At the hybrid DFT (HSE06) level, PtClF (space group P2_1) shows a computed minimum direct band gap of 2.91 eV. At the hybrid DFT (HSE06) level, CdPtF6 (space group R-3) shows a computed minimum direct band gap of 4.53 eV. When CaSiF6 (phase not stated) is measured, the density is 2.66 g/cm³ (291 K). At the r2SCAN0 level, CaSiF6 (space group R-3) shows a computed minimum direct band gap of 11.55 eV, a volumetric mass density of 2.82 g/cm^3 and an energy above the convex hull of competing phases of -79 meV/atom. In the lab, VLi3O4 (Pmn21) shows an optical gap of 3.87 eV (single crystal, UV-visible transmission edge). According to r2SCAN+U, VLi3O4 (space group Cmcm) has a computed minimum direct band gap of 4.45 eV.